Calculated properties

lanthanum diselenide (P4/nmm) by WC -> density of states within about 0.2 eV of the Fermi level 0.178 states/eV per atom
Mn2NiIn3 (P4/mmm), +1% biaxial strain in the (110) plane by SevenNet-0 (machine-learned potential) -> energy relative to the unstrained cell 1.071 meV/atom, mean in-plane stress, positive in tension 0.973 GPa
ZrMo2O8 (P-3m1) by LDA -> calculated band gap 3.16 eV
Sr3Mg2P4 (C2/m), on the lattice of Sr3Mg2As4 by HSE06 -> calculated band gap 0.52 eV
PbGe11 (C222) by GFN1-xTB (tight binding) -> lowest optical phonon at the zone centre (negative if imaginary) 40.69 cm⁻¹
Fe2CoPt3 (Cmmm), at 5 GPa by r2SCAN -> net magnetic moment 1.57 μB/atom
Ni2CuAl4 (I4/mmm) by PBEsol -> volume 13.4 Å³/atom
Y6CoBiSb (P-6), +1% biaxial strain in the (10-10) plane by OFR2 (remark: doubtful: the average over energy may be far from the value at the Fermi level itself, and can even change the other way) -> density of states within about 0.2 eV of the Fermi level 1.294 states/eV per atom
IrPtSi2 (Pmc21) by r2SCAN -> elastic Debye temperature 393.3 K
CaAgSe2 (P4/mmm) by BLYP -> density of states within about 0.2 eV of the Fermi level 0.388 states/eV per atom, mean Fermi velocity 5.940 10⁵ m/s
MgHf3C (Pm-3m) by WC -> volume 18.2 Å³/atom
Lu9ZnGa2 (Cmmm) by optPBE-vdW -> density of states within about 0.4 eV of the Fermi level 1.013 states/eV per atom
Ti9O17 (P-1), -1% biaxial strain in the (010) plane by r2SCAN -> longest distance from O to its first shell of neighbours 2.159 Å, strain normal to the (010) plane 0.735 %
RuCu3Al6 (P3m1), +2.4% shear strain between [1-100] and [0001] by GAM -> density of states within about 0.2 eV of the Fermi level 0.217 states/eV per atom, energy relative to the unstrained cell 2.010 meV/atom, shear stress 1.731 GPa
ordered Ba0.5Sr1.5Cd2Bi2S (Amm2), at 3 GPa by r2SCAN -> volume 30.2 Å³/atom
molybdenum diselenide (P-6m2), at 0.5 GPa by r²SCAN+D3(BJ) -> mean electron effective mass 0.66 m_e; vs measured: MoSe2 (P63/mmc): electron mass 0.8 m_e (monolayer)
Pd2MnGa (Fm-3m), at 20 GPa by r2SCAN -> calculated band gap 0.00 eV
Pt5NiPdSi2 (I-4m2), -0.5% biaxial strain in the (001) plane by PET-MAD-S 1.6 (machine-learned potential) -> volume 15.8 Å³/atom
wurtzite zinc sulfide by LDA -> elastic constant C33 168.4 GPa, elastic constant C44 27.35 GPa, Poisson's ratio (Hill average) 0.345, longitudinal speed of sound in a polycrystal 5.616 km/s, transverse speed of sound in a polycrystal 2.734 km/s, elastic Debye temperature 345.3 K; vs measured: C33 140 GPa (single crystal, ultrasonic), C44 28.6 GPa, Poisson's ratio 0.31 (single crystal); ZnS (F-43m): transverse speed of sound 2.78 km/s (from the shear modulus and density); ZnS (phase not stated): Debye temperature 336 K; ZnS (sphalerite, F-43m): longitudinal speed of sound 5.38 km/s
Pb3ZrTi2O9 (Pm), +2.4% uniaxial strain along [001], other dimensions held by r2SCAN -> energy relative to the unstrained cell 4.078 meV/atom, uniaxial stress, positive in tension 2.968 GPa
Ni3Cu3Ga2 (Pmmm), +3% biaxial strain in the (010) plane by PET-OMat-S (machine-learned potential) -> energy relative to the unstrained cell 11.12 meV/atom, mean in-plane stress, positive in tension 4.601 GPa
Cd2AlNS2 (Cmc21) by HSE06 -> mean electron effective mass 0.21 m_e
silicon diselenide (P-3m1), +1.5% biaxial strain in the (0001) plane by r²SCAN+D3(BJ) -> mean electron effective mass 0.32 m_e
ordered ZnSe0.25Te0.5S0.25 (Cm), +0.8% uniaxial strain along [001] by optB88-vdW -> volume 25.3 Å³/atom